Calculated properties

Formula & Space group & System & Method & Remark & Result & measured \\
\hline
Nb$_{2}$TiRe & P2/m & - & PW91 & - & V/N 16.7 Å^3/atom & - \\
Mo4Se5S3 & Cm & - & rev-vdW-DF2 & - & formation energy per atom -0.81 eV per atom & - \\
MoSSe & - & sheet, +2% biaxial strain in its plane & PBEsol & - & computed direct band gap 1.490 eV & - \\
CaZrO3 & Cm & -1.6% biaxial strain in the (010) plane & MACE-MPA-0 (machine-learned potential) & - & energy difference ΔE with respect to the unstrained lattice 3.827 meV/atom; direction-averaged in-plane stress σ$_{ip}$ (positive for tension) -3.120 GPa & - \\
VCr2N3 & R32 & - & AM05 & - & density of states N(E) averaged over approximately E$_{F}$ ± 0.2 eV 0.696 states/eV per atom & - \\
K3NaCr2O8 & P-3m1 & - & r2SCAN & doubtful: it includes the strain energy of another functional's geometry & formation energy per atom -2.12 eV per atom & - \\
MnGa$_{4}$ & Im$\bar{3}$m & - & rVV10 & doubtful & density of states N(E) averaged over approximately E$_{F}$ ± 0.4 eV 0.370 states/eV per atom & - \\
Al$_{5}$P$_{4}$As & I$\bar{4}$ & - & r2SCAN & - & a 8.714 Å; c-axis length 5.512 Å; volumetric mass density 2.648 g/cm3; mean nearest-neighbor separation 2.378 Å; shortest Al nearest-neighbour distance 2.370 Å; maximum distance from Al to its first-shell neighbors 2.443 Å & - \\
Ge$_{3}$Si$_{5}$ & Cm & +3% (100) biaxial strain & r2SCAN & - & energy difference ΔE with respect to the unstrained lattice 21.03 meV/atom; direction-averaged in-plane stress σ$_{ip}$ (positive for tension) 5.024 GPa & - \\
AlB$_{3}$N$_{3}$As & Imm2 & - & LDA & - & electron band mass 0.57 m0 & - \\
SrPbZr$_{2}$O$_{6}$ & I$\bar{4}$2m & - & RPBE & - & computed direct band gap 3.528 eV & - \\
BiAlS$_{3}$ & R3c & at 0.5 GPa & PBE0 & - & computed direct band gap 3.188 eV & - \\
K$_{2}$VNbO$_{6}$ & Fm$\bar{3}$m & - & WC & - & computed direct band gap 0.546 eV & - \\
CuAl$_{4}$ & I4/mmm & - & EAM (force field) & - & V/N 15.8 Å^3/atom & - \\
In3As2Sb & P3m1 & - & r2SCAN & - & V/N 30.7 Å^3/atom & - \\
LiScBi$_{2}$O$_{7}$ & C2 & - & PBE & - & θ$_{D}$ from the mean sound velocity 326.3 K & - \\
YBi$_{2}$ & Cmcm & - & BLYP & - & formation energy per atom -0.45 eV per atom & - \\
EuGa$_{2}$Al$_{2}$O$_{7}$ & C2/c & - & PBE+U & - & computed k-mesh bandgap (can be wider than the actual bandgap, values under 0.1 eV given as 0) 0.70 eV & - \\
GaAlN$_{2}$ & P3m1 & - & HSE06+D3(BJ) & - & computed direct band gap 4.066 eV & - \\
Sn$_{4}$PbS$_{3}$Te$_{2}$ & R3m & - & HSE03 & - & computed direct band gap 0.263 eV & - \\
Mo & - & - & PBEsol & - & volumetric mass density 10.42 g/cm3; mean nearest-neighbor separation 2.708 Å; a 3.127 Å; average Mo-site bond length (8 nearest neighbors) 2.708 Å & density = 10.2 g/cm³ (bc cubic, 293 K), a = 3.14 Å (bcc, 298 K) \\
SnCrMnO$_{4}$ & P2$_{1}$2$_{1}$2$_{1}$ & - & r2SCAN & - & max. atomic spin moment m$_{s}$ 4.530 Bohr magnetons & - \\
CoCu$_{2}$Al & R3m & - & MACE-MPA-0 (machine-learned potential) & - & lowest Γ-point phonon frequency excluding acoustic modes (imaginary reported as negative) 86.93 cm-1 & - \\
B2CSiZn & #31 & under uniaxial strain of +2.4% in the [100] direction & CHGNet 0.3.0 (machine-learned potential) & doubtful: it relaxed to a cell whose proportions differ from the given one's by over 8% & V/N 13.2 Å^3/atom & - \\
tetragonal TlInTe$_{2}$ & - & - & PBEsol & - & V/N 31.5 Å^3/atom & volume = 32.28 Å³/atom (diffraction) \\
Ta$_{2}$Si & I4/mcm & ε$_{biax}$ = +2% in the (100) plane, all other strains zero & PBEsol & doubtful: it includes the strain energy of another functional's geometry & energy difference ΔE with respect to the unstrained lattice -1.810 meV/atom & - \\
In$_{4}$Sb$_{3}$N & P$\bar{4}$3m & - & AM05 & - & formation energy per atom 0.10 eV per atom & - \\
TiWO$_{5}$ & I4mm & keeping the HfWO$_{5}$ lattice & PBEsol & doubtful & electron band mass 0.39 m0 & - \\
WMoS$_{2}$Se$_{2}$ & P3m1 & +2.4% [11$\bar{2}$0]/[0001] shear strain & GFN1-xTB (tight binding) & - & energy difference ΔE with respect to the unstrained lattice 0.304 meV/atom; shearing stress 0.217 GPa & - \\
Ge$_{2}$SbGaS$_{5}$ & P3m1 & - & rev-vdW-DF2 & - & volumetric mass density 4.422 g/cm3; mean nearest-neighbor separation 2.607 Å; a 3.767 Å; c-axis length 15.19 Å; first-shell ⟨d⟩ at the S site 2.675 Å & - \\
HfZr$_{3}$O$_{8}$ & I$\bar{4}$2m & +0.5% uniaxial strain parallel to [001] & PBE & - & energy difference ΔE with respect to the unstrained lattice 0.145 meV/atom; stress along the uniaxial loading direction (positive for tension) 1.199 GPa & - \\
Co3S4 & Fd-3m & - & PBEsol & doubtful & lowest Γ-point phonon frequency excluding acoustic modes (imaginary reported as negative) 47.83 cm-1 & - \\